Simulation summary

Compound & Space group & Case & Theory & Remark & Result & lab value \\
\hline
TiAl3 & Cmmm & - & PBE & - & density of states within about 0.2 eV of the Fermi level 0.550 states/eV per atom; mean Fermi velocity 4.450 10⁵ m/s & - \\
Mo & Im-3m & [001], [110] shear strain component = +4.5% & PBEsol & - & density of states within about 0.2 eV of the Fermi level 0.622 states/eV per atom; mean Fermi velocity 7.977 10⁵ m/s; Drude plasma energy (mean over directions) 8.807 eV; resistivity times mean free path, ρλ (mean over directions) 5.885 10⁻¹⁶ Ω m²; shear stress 5.065 GPa & Mo (Im-3m): product of resistivity and mean free path 6.2 10⁻¹⁶ Ω m² (film, 295 K, by Fuchs' model, Fuchs-Sondheimer fit of resistivity against thickness); unstrained Mo (Im-3m): plasma energy 5.78 eV (from infrared Drude fit, optical) \\
NaSn & P4/mmm & - & PBEsol & doubtful: the k-mesh, or the interpolation on it, may be too coarse & density of states within about 0.2 eV of the Fermi level 0.444 states/eV per atom & - \\
bcc Cr & - & under 4 GPa & PBEsol & - & density of states within about 0.2 eV of the Fermi level 0.679 states/eV per atom; mean Fermi velocity 5.455 10⁵ m/s; shear modulus (Hill average) 134.8 GPa; Young's modulus (Hill average) 351.9 GPa; elastic constant C11 557.0 GPa; elastic constant C12 174.1 GPa & Cr (Im-3m) at ambient pressure: Young's modulus 279 GPa (293 K); Cr (bcc, Im-3m) at ambient pressure: shear modulus 115 GPa (polycrystal), C11 350 GPa (single crystal, 298 K), C12 67.8 GPa (single crystal, 298 K, adiabatic) \\
B2 RuAl & Pm-3m & - & PBE & - & density of states within about 0.2 eV of the Fermi level 0.813 states/eV per atom; mean Fermi velocity 5.450 10⁵ m/s; Drude plasma energy (mean over directions) 7.688 eV; resistivity times mean free path, ρλ (mean over directions) 5.631 10⁻¹⁶ Ω m² & - \\
Zr2HfC3 & P-3m1 & on the lattice of Zr2TiC3 & r²SCAN & - & density of states within about 0.2 eV of the Fermi level 0.126 states/eV per atom; Drude plasma energy (mean over directions) 3.355 eV; Drude plasma energy (along c) 3.383 eV; resistivity times mean free path, ρλ (mean over directions) 31.57 10⁻¹⁶ Ω m²; resistivity times mean free path, ρλ (in the basal plane) 32.30 10⁻¹⁶ Ω m²; resistivity times mean free path, ρλ (along c) 30.20 10⁻¹⁶ Ω m² & - \\
AlB2-type ScB₂ & - & - & LDA & - & density of states within about 0.2 eV of the Fermi level 0.305 states/eV per atom; mean Fermi velocity 6.040 10⁵ m/s; shear modulus (Hill average) 212.4 GPa; Young's modulus (Hill average) 477.7 GPa; elastic constant C11 536.9 GPa; elastic constant C12 54.16 GPa & Young's modulus 480 GPa (experiment quoted from Levchenko et al.) \\
Rb & Im-3m & at 1.5 GPa & PBE & - & density of states within about 0.2 eV of the Fermi level 0.824 states/eV per atom; mean Fermi velocity 7.025 10⁵ m/s; Drude plasma energy (mean over directions) 4.286 eV; resistivity times mean free path, ρλ (mean over directions) 19.61 10⁻¹⁶ Ω m² & Rb (Im-3m) at ambient pressure: plasma energy 3.65 eV (from optical plasma edge, core polarisation neglected) \\